DFT results

- Ge1 Ir1 Se1 [No. 2]: PBE0-1/3+SOC theoretical widest gap near the Fermi level 2.537 eV, theoretical gap between filled and empty levels 2.537 eV
- Al1 Cu1 Se1 Te1 [No. 24], substitutional S impurity at the Se site, 1 in 8: LDA theoretical widest gap near the Fermi level 0.746 eV, theoretical gap between filled and empty levels 0.746 eV
- Cs2GeSe4 [P-1], neutral Se-on-Ge antisite, 28-atom cell: HSE06 theoretical widest gap near the Fermi level 1.599 eV, theoretical gap between filled and empty levels 1.599 eV
- Ba1 O8 Ti1 V2 [No. 12], neutral Ba vacancy, 48-atom cell: HSE06 theoretical widest gap near the Fermi level 3.051 eV, theoretical gap between filled and empty levels 0.159 eV, net spin moment of the cell 2 μB, largest spin moment on one atom 0.244 μB
- Al4 Ba1 O8 Sr1 [No. 44], neutral O vacancy (site 3 of 3), 28-atom cell: HSE06 theoretical widest gap near the Fermi level 4.211 eV, theoretical gap between filled and empty levels 4.211 eV
- O12 Ru1 Y7 [No. 1], close pair: HSE06 theoretical widest gap near the Fermi level 2.376 eV, theoretical gap between filled and empty levels 2.376 eV, net spin moment of the cell 2 μB, largest spin moment on one atom 0.740 μB
- sillimanite (Al2SiO5), substitutional As impurity at the O site (next to 1 Si), 1 in 20: EV93 theoretical widest gap near the Fermi level 2.454 eV, theoretical gap between filled and empty levels 0.750 eV; vs experiment: undoped Al2SiO5 (Pnma): band gap 9.1 eV (single crystal, XPS valence edge plus core-level electron energy loss onset)
- Bi1 In1 Se2 [No. 160], neutral Se vacancy (site 1 of 2), 28-atom cell: LAK theoretical widest gap near the Fermi level 0.414 eV, theoretical gap between filled and empty levels 0.414 eV
- Cd3 S2 Te2 Zn1 [No. 25]: HSE06 theoretical widest gap near the Fermi level 1.395 eV, theoretical gap between filled and empty levels 1.395 eV
- Ga5 In3 S4 Se4 [No. 1]: HSE06+D3(BJ) theoretical widest gap near the Fermi level 1.363 eV, theoretical gap between filled and empty levels 1.363 eV
- Cu4 O7 P1 Sc4 [No. 187], middle pair: r²SCAN+rVV10 theoretical widest gap near the Fermi level 1.397 eV, theoretical gap between filled and empty levels 0.000 eV
- Cu4 K2 Se9 Y4 [No. 12], neutral Se self-interstitial, 38-atom cell: HSE06 theoretical widest gap near the Fermi level 1.950 eV, theoretical gap between filled and empty levels 1.950 eV
- Ba2 Ir1 O4 [No. 123], substitutional N impurity at the O site, 1 in 16: r²SCAN+rVV10 (remark: not the ground state) theoretical widest gap near the Fermi level 0.493 eV, theoretical gap between filled and empty levels 0.493 eV; vs experiment: Ba2 Ir1 O4 (I4/mmm): band gap 0.11 eV (film, 295 K, optical absorption edge)
- BN [F-43m], Cd substituting for B, 1 in 27: DD-PBE0 theoretical widest gap near the Fermi level 4.116 eV, theoretical gap between filled and empty levels 0.000 eV, net spin moment of the cell 1 μB, largest spin moment on one atom 0.133 μB; vs experiment: undoped BN (zincblende, F-43m): band gap 6.4 eV (300 K)
- K3 Po2 Se2 Ta1 [No. 42]: DD-RSH-CAM theoretical widest gap near the Fermi level 2.567 eV, theoretical gap between filled and empty levels 2.567 eV
- Ge2 Sn1 Te3 [No. 8]: DD-RSH-CAM theoretical widest gap near the Fermi level 0.456 eV, theoretical gap between filled and empty levels 0.456 eV
- silver bismuth tungstate (AgBiW2O8) [No. 82]: DD-RSH-CAM theoretical widest gap near the Fermi level 5.021 eV, theoretical gap between filled and empty levels 5.021 eV
- Co1 F6 Pt1 [No. 163], substitutional Cr impurity at the Co site, 25% Cr: LDA theoretical widest gap near the Fermi level 0.422 eV, theoretical gap between filled and empty levels 0.000 eV
- Ag1 Hg2 In1 Te4 [No. 121]: HSE06 theoretical widest gap near the Fermi level 0.443 eV, theoretical gap between filled and empty levels 0.443 eV
- Ga2B4As3Sb3 [P3m1]: LDA theoretical widest gap near the Fermi level 0.338 eV, theoretical gap between filled and empty levels 0.338 eV
- Na2NiO2 [Cmc21], Co substituting for Ni, 1 in 6: HSE06 (remark: doubtful: the run may have ended in a false, metastable or unconverged electronic or spin state) theoretical widest gap near the Fermi level 3.468 eV, theoretical gap between filled and empty levels 3.468 eV, net spin moment of the cell 1 μB, largest spin moment on one atom 1.008 μB
- B6PAs3Sb2 [P3m1], Bi substituting for As (site 1 of 3), 1 in 12: RS-DDH theoretical widest gap near the Fermi level 1.068 eV, theoretical gap between filled and empty levels 1.068 eV
- Ge2SnF8, neutral F vacancy (site 1 of 3) in a sheet, 33-atom cell: LDA theoretical widest gap near the Fermi level 1.940 eV, theoretical gap between filled and empty levels 0.584 eV
- Ba2 Bi1 O6 Ta1 [No. 12], substitutional P impurity at the O site (4-fold site), 1 in 18: B3LYP theoretical widest gap near the Fermi level 2.106 eV, theoretical gap between filled and empty levels 1.795 eV, net spin moment of the cell 1 μB, largest spin moment on one atom 0.571 μB; vs experiment: Ba2 Bi1 O6 Ta1 (R-3): band gap 3.2 eV (film, 40 nm, optical absorption)
- rutile SnO2 [P42/mnm], Ti substituting for Sn, 1 in 8: DD-PBE0 theoretical widest gap near the Fermi level 4.161 eV, theoretical gap between filled and empty levels 4.161 eV; vs experiment: undoped SnO2 (rutile, P42/mnm): band gap 3.5 eV
- Br6 Cs2 Hg1 Pt1 [No. 139]: HSE06 theoretical widest gap near the Fermi level 2.000 eV, theoretical gap between filled and empty levels 2.000 eV
- Zn2SiO4 [I-42d], B substituting for Zn, 1 in 12: HSE06 theoretical widest gap near the Fermi level 4.348 eV, theoretical gap between filled and empty levels 0.000 eV; vs experiment: undoped Zn2SiO4 (willemite, R-3): band gap 5.4 eV
- LiSnBr3 [P-1]: HSE06 theoretical widest gap near the Fermi level 3.315 eV, theoretical gap between filled and empty levels 3.315 eV
- Cl1 Co1 F1, neutral Cl vacancy in a sheet, 36-atom cell: HSE06 theoretical widest gap near the Fermi level 0.844 eV, theoretical gap between filled and empty levels 0.414 eV, net spin moment of the cell 35 μB, largest spin moment on one atom 2.535 μB
- As4 Be1 Si2 Zn1 [No. 82]: PBEsol theoretical widest gap near the Fermi level 1.019 eV, theoretical gap between filled and empty levels 1.019 eV
- As2 In3 P1 [No. 4], substitutional Mg impurity at the In site (site 2 of 3), 1 in 12: r²SCAN+D3(BJ)-ATM+SOC theoretical widest gap near the Fermi level 0.515 eV, theoretical gap between filled and empty levels 0.000 eV; vs experiment: undoped As2 In3 P1 (alloy, F-43m): band gap 0.7 eV (0 K, transmission edge and photoluminescence)
- rhombohedral cadmium metastannate, substitutional Sc impurity at the Cd site, 1 in 8: PBEsol theoretical widest gap near the Fermi level 1.195 eV, theoretical gap between filled and empty levels 0.000 eV; vs experiment: undoped CdSnO3 (ilmenite, R-3): band gap 3.07 eV